Simulation summary

Within r²SCAN+rVV10, Hf$_2$VN$_4$ (Pnma) (remark: the magnetic order is undecided) is found to have a magnetization M of 0.13 μB/atom.

lithium cuprate (Immm) was studied in r²SCAN+U, where its magnetization M equals 0.00 μB/atom. In experiments on it, the saturation moment per atom is 0.198 μB (single crystal, in a saturating field, 1.45 K, pulsed-field magnetization to 60 T).

Within r²SCAN, BaHgGe$_2$O$_6$ (C2/c) is found to have a magnetization M of 0.00 μB/atom.

Within r²SCAN, Sr$_4$O$_3$ (P6$_3$/mmc) is found to have a magnetization M of 0.00 μB/atom.

Within r²SCAN+D4, Bi$_6$Po$_2$Te$_4$Se$_3$ (C2/m) is found to have a magnetization M of 0.00 μB/atom.

Within r²SCAN, Ca$_2$Al$_5$F$_{19}$ (C2/m) is found to have a magnetization M of 0.00 μB/atom.

ScMoO$_3$ (R$\bar{3}$) was studied in r²SCAN+U, where its magnetization M equals 0.00 μB/atom.

Within r²SCAN+rVV10, GeSe$_3$ (P1) is found to have a magnetization M of 0.00 μB/atom.